Simulation summary

compound  symmetry  system  method  remark  highest spin magnetic moment among all atomic sites [μ_B]  lab value
Na3TlNi4F12  Amm2  -  PBE+U  -  1.830  -
ordered CrS0.5Se0.5  No. 156  -  HSE06  -  3.821  -
BaCr3O7  No. 59  -  PBE+U  -  2.380  -
LiTlMn4O10  No. 6  -  PBE+U  -  3.800  -
Sb4FeAl7O18  No. 3  -  r2SCAN  -  4.140  -
Sr2TiMnO6  No. 123  using the Ca2TiMnO6 cell parameters  PBEsol  -  2.544  -
MnZnTe2  No. 160  -  LAK  not the ground state  4.386  -
double perovskite Ba2FeMoO6  No. 225  -  PBE+U  -  4.160  ordered moment 4.1 μB (for Fe, 10 K, neutron powder diffraction)